{"compound": "Mn4Fe2GeSi", "space_group": "P-4m2", "method": "MACE-MPA-0 (machine-learned potential)", "Voigt–Reuss–Hill shear modulus [GPa]": 84.15, "VRH Young's modulus [GPa]": 212.0, "C11 [GPa]": 294.4, "C12 [GPa]": 26.79, "C13 [GPa]": 119.2, "C33 [GPa]": 204.0}
{"compound": "RhCu3Al4", "space_group": "P4/mmm", "method": "MACE-MPA-0 (machine-learned potential)", "Voigt–Reuss–Hill shear modulus [GPa]": 42.63, "VRH Young's modulus [GPa]": 115.8, "C11 [GPa]": 149.4, "C12 [GPa]": 125.5, "C13 [GPa]": 122.9, "C33 [GPa]": 186.5}
{"compound": "SnSi4C5", "space_group": "P3m1", "method": "PET-MAD-S 1.6 (machine-learned potential)", "Voigt–Reuss–Hill shear modulus [GPa]": 149.0, "VRH Young's modulus [GPa]": 356.4, "C11 [GPa]": 417.1, "C12 [GPa]": 102.3, "C13 [GPa]": 58.84, "C33 [GPa]": 483.8}
{"compound": "TaFe4Hg", "space_group": "F-43m", "system": "same cell size and shape as TaFe4Zn", "method": "MACE-MPA-0 (machine-learned potential)", "Voigt–Reuss–Hill shear modulus [GPa]": 100.7, "VRH Young's modulus [GPa]": 270.3, "C11 [GPa]": 404.2, "C12 [GPa]": 226.9, "C44 [GPa]": 109.6, "Poisson's ratio (Voigt–Reuss–Hill average)": 0.343}
{"compound": "YSc2ZnN", "space_group": "P4/mmm", "method": "MACE-MPA-0 (machine-learned potential)", "Voigt–Reuss–Hill shear modulus [GPa]": 60.79, "VRH Young's modulus [GPa]": 150.2, "C11 [GPa]": 160.1, "C12 [GPa]": 73.19, "C13 [GPa]": 51.87, "C33 [GPa]": 176.3}
{"compound": "Hf3Co2Ag3", "space_group": "P-62m", "method": "SevenNet-0 (machine-learned potential)", "Voigt–Reuss–Hill shear modulus [GPa]": 27.66, "VRH Young's modulus [GPa]": 76.70, "C11 [GPa]": 138.6, "C12 [GPa]": 93.73, "C13 [GPa]": 100.6, "C33 [GPa]": 151.0}
{"compound": "TiTaO4", "space_group": "P21/c", "method": "MACE-MPA-0 (machine-learned potential)", "Voigt–Reuss–Hill shear modulus [GPa]": 66.70, "VRH Young's modulus [GPa]": 178.7, "Poisson's ratio (Voigt–Reuss–Hill average)": 0.339, "polycrystalline P-wave velocity [km s⁻¹]": 6.203, "aggregate shear-wave velocity VS [km s⁻¹]": 3.058, "Debye temperature from elastic constants [K]": 454.7}
{"compound": "CoPd2", "space_group": "Pnma", "method": "PET-OMat-S (machine-learned potential)", "Voigt–Reuss–Hill shear modulus [GPa]": 66.55, "VRH Young's modulus [GPa]": 173.6, "Poisson's ratio (Voigt–Reuss–Hill average)": 0.304, "polycrystalline P-wave velocity [km s⁻¹]": 4.697, "aggregate shear-wave velocity VS [km s⁻¹]": 2.493, "Debye temperature from elastic constants [K]": 343.7}
{"compound": "TiPd2Ag4", "space_group": "C2/m", "method": "PET-MAD-S 1.6 (machine-learned potential)", "Voigt–Reuss–Hill shear modulus [GPa]": 39.92, "VRH Young's modulus [GPa]": 107.2, "Poisson's ratio (Voigt–Reuss–Hill average)": 0.343, "polycrystalline P-wave velocity [km s⁻¹]": 4.082, "aggregate shear-wave velocity VS [km s⁻¹]": 1.995, "Debye temperature from elastic constants [K]": 262.7}
{"compound": "HgCd3STe3", "space_group": "R3m", "method": "MACE-MPA-0 (machine-learned potential)", "Voigt–Reuss–Hill shear modulus [GPa]": 12.86, "VRH Young's modulus [GPa]": 34.45, "C11 [GPa]": 57.33, "C12 [GPa]": 26.67, "C13 [GPa]": 22.49, "C33 [GPa]": 63.53}
{"compound": "CdZn4S2Te3", "space_group": "Cm", "method": "PET-OMAD-S (machine-learned potential)", "Voigt–Reuss–Hill shear modulus [GPa]": 23.47, "VRH Young's modulus [GPa]": 61.60, "Poisson's ratio (Voigt–Reuss–Hill average)": 0.312, "polycrystalline P-wave velocity [km s⁻¹]": 3.990, "aggregate shear-wave velocity VS [km s⁻¹]": 2.085, "Debye temperature from elastic constants [K]": 236.7}
{"compound": "Y2NiPdGe", "space_group": "Imm2", "method": "PET-OMat-S (machine-learned potential)", "Voigt–Reuss–Hill shear modulus [GPa]": 29.29, "VRH Young's modulus [GPa]": 79.55, "Poisson's ratio (Voigt–Reuss–Hill average)": 0.358, "polycrystalline P-wave velocity [km s⁻¹]": 4.344, "aggregate shear-wave velocity VS [km s⁻¹]": 2.043, "Debye temperature from elastic constants [K]": 253.6}
{"compound": "Mg2Fe3In", "space_group": "R-3m", "method": "PBEsol", "Voigt–Reuss–Hill shear modulus [GPa]": 48.40, "VRH Young's modulus [GPa]": 124.3, "C11 [GPa]": 156.1, "C12 [GPa]": 73.05, "C13 [GPa]": 59.95, "C33 [GPa]": 167.3}
{"compound": "ZrSnS2Se2", "space_group": "P-3m1", "method": "PET-OMat-S+D3(BJ) (machine-learned potential)", "Voigt–Reuss–Hill shear modulus [GPa]": 23.07, "VRH Young's modulus [GPa]": 57.74, "C11 [GPa]": 121.4, "C12 [GPa]": 35.20, "C13 [GPa]": 13.49, "C33 [GPa]": 39.69}
{"compound": "Ru2Rh4Ni5", "space_group": "P-1", "method": "MACE-MPA-0 (machine-learned potential)", "Voigt–Reuss–Hill shear modulus [GPa]": 108.8, "VRH Young's modulus [GPa]": 283.4, "Poisson's ratio (Voigt–Reuss–Hill average)": 0.302, "polycrystalline P-wave velocity [km s⁻¹]": 6.001, "aggregate shear-wave velocity VS [km s⁻¹]": 3.193, "Debye temperature from elastic constants [K]": 453.7}
{"compound": "LaCr2AlO6", "space_group": "R3", "method": "PBEsol", "remark": "not the ground state", "Voigt–Reuss–Hill shear modulus [GPa]": 89.98, "VRH Young's modulus [GPa]": 233.7, "C11 [GPa]": 329.3, "C12 [GPa]": 143.3, "C13 [GPa]": 130.7, "C33 [GPa]": 281.8}
{"compound": "FeCo2Pd", "space_group": "P4/mmm", "method": "MACE-MPA-0 (machine-learned potential)", "Voigt–Reuss–Hill shear modulus [GPa]": 84.09, "VRH Young's modulus [GPa]": 217.7, "C11 [GPa]": 241.5, "C12 [GPa]": 133.6, "C13 [GPa]": 145.6, "C33 [GPa]": 260.2}
{"compound": "Cs4RbKBi2", "space_group": "P-62m", "method": "MACE-MPA-0 (machine-learned potential)", "Voigt–Reuss–Hill shear modulus [GPa]": 3.72, "VRH Young's modulus [GPa]": 9.65, "ω_max(Γ) of the simulation cell [1/cm]": 94.60, "energy difference ΔE with respect to the P-6m2 ordered configuration [meV atom⁻¹]": -1.530, "Poisson's ratio (Voigt–Reuss–Hill average)": 0.298, "polycrystalline P-wave velocity [km s⁻¹]": 1.812}
{"compound": "CaHfO3", "space_group": "R-3", "method": "r2SCAN", "Voigt–Reuss–Hill shear modulus [GPa]": 66.48, "VRH Young's modulus [GPa]": 172.9, "C11 [GPa]": 279.1, "C12 [GPa]": 136.0, "C13 [GPa]": 82.20}
{"compound": "Ti6Sc2N", "space_group": "P-3m1", "method": "PET-OMAD-S (machine-learned potential)", "Voigt–Reuss–Hill shear modulus [GPa]": 37.31, "VRH Young's modulus [GPa]": 98.38, "C11 [GPa]": 129.0, "C12 [GPa]": 77.16, "C13 [GPa]": 57.82, "C33 [GPa]": 169.7}
{"compound": "wurtzite-derived Mg2PN3", "method": "GAM", "Voigt–Reuss–Hill shear modulus [GPa]": 93.49, "VRH Young's modulus [GPa]": 232.3, "Poisson's ratio (Voigt–Reuss–Hill average)": 0.242, "polycrystalline P-wave velocity [km s⁻¹]": 9.472, "aggregate shear-wave velocity VS [km s⁻¹]": 5.524}
{"compound": "NaAgSe", "space_group": "Cmme", "method": "N12", "Voigt–Reuss–Hill shear modulus [GPa]": 5.45, "VRH Young's modulus [GPa]": 15.21, "Poisson's ratio (Voigt–Reuss–Hill average)": 0.395, "polycrystalline P-wave velocity [km s⁻¹]": 2.712, "aggregate shear-wave velocity VS [km s⁻¹]": 1.129}
{"compound": "Cr4AgZnSe8", "space_group": "F-43m", "method": "PET-OMat-S (machine-learned potential)", "Voigt–Reuss–Hill shear modulus [GPa]": 25.28, "VRH Young's modulus [GPa]": 67.55, "C11 [GPa]": 97.57, "C12 [GPa]": 54.33, "C44 [GPa]": 28.06, "Poisson's ratio (Voigt–Reuss–Hill average)": 0.336}
{"compound": "Hf2N2BrI", "space_group": "Pmm2", "method": "rev-vdW-DF2", "Voigt–Reuss–Hill shear modulus [GPa]": 29.41, "VRH Young's modulus [GPa]": 71.51, "Poisson's ratio (Voigt–Reuss–Hill average)": 0.216}
{"compound": "Nb7Rh6", "space_group": "R-3m", "method": "SevenNet-0 (machine-learned potential)", "Voigt–Reuss–Hill shear modulus [GPa]": 34.14, "VRH Young's modulus [GPa]": 96.92, "C11 [GPa]": 242.6, "C12 [GPa]": 160.0, "C13 [GPa]": 180.3, "C33 [GPa]": 304.4}
{"compound": "W2Ru5Co", "space_group": "Amm2", "method": "r2SCAN", "Voigt–Reuss–Hill shear modulus [GPa]": 175.6, "VRH Young's modulus [GPa]": 446.9, "Poisson's ratio (Voigt–Reuss–Hill average)": 0.273, "polycrystalline P-wave velocity [km s⁻¹]": 6.291, "aggregate shear-wave velocity VS [km s⁻¹]": 3.518, "Debye temperature from elastic constants [K]": 488.1}
{"compound": "CTe2", "space_group": "Cmce", "method": "rVV10", "Voigt–Reuss–Hill shear modulus [GPa]": 4.14, "VRH Young's modulus [GPa]": 10.99, "energy difference ΔE with respect to the Pa-3 phase [meV atom⁻¹]": -20.34, "Poisson's ratio (Voigt–Reuss–Hill average)": 0.327}
{"compound": "DyCu2Ga2", "space_group": "I4/mmm", "method": "PET-OMat-S (machine-learned potential)", "Voigt–Reuss–Hill shear modulus [GPa]": 26.58, "VRH Young's modulus [GPa]": 72.69, "C11 [GPa]": 128.4, "C12 [GPa]": 64.42, "C13 [GPa]": 80.34, "C33 [GPa]": 115.2}
{"compound": "Sn3Te4", "space_group": "C2/m", "method": "MACE-MPA-0 (machine-learned potential)", "remark": "doubtful", "Voigt–Reuss–Hill shear modulus [GPa]": 11.66, "VRH Young's modulus [GPa]": 30.51, "Poisson's ratio (Voigt–Reuss–Hill average)": 0.308, "polycrystalline P-wave velocity [km s⁻¹]": 2.596, "aggregate shear-wave velocity VS [km s⁻¹]": 1.367, "Debye temperature from elastic constants [K]": 141.9}
{"compound": "Ag2AlF5", "space_group": "Immm", "method": "PBEsol", "Voigt–Reuss–Hill shear modulus [GPa]": 21.72, "VRH Young's modulus [GPa]": 59.46, "Poisson's ratio (Voigt–Reuss–Hill average)": 0.369, "polycrystalline P-wave velocity [km s⁻¹]": 4.363, "aggregate shear-wave velocity VS [km s⁻¹]": 1.989}
{"compound": "wurtzite HgTe", "space_group": "P63mc", "system": "on the lattice of CdTe", "method": "optB88-vdW", "Voigt–Reuss–Hill shear modulus [GPa]": 9.52, "VRH Young's modulus [GPa]": 26.47, "C11 [GPa]": 53.08, "C12 [GPa]": 37.35, "C13 [GPa]": 28.94, "C33 [GPa]": 65.90, "expt.": "unstrained HgTe (F-43m): shear modulus = 14.7 GPa, Young's modulus = 39.4 GPa (290 K, Hill average from single-crystal stiffnesses)"}
{"compound": "Ti2Mo2Ru", "space_group": "I4/mmm", "method": "MACE-MPA-0 (machine-learned potential)", "Voigt–Reuss–Hill shear modulus [GPa]": 84.63, "VRH Young's modulus [GPa]": 225.7, "C11 [GPa]": 410.5, "C12 [GPa]": 126.8, "C13 [GPa]": 131.4, "C33 [GPa]": 429.4}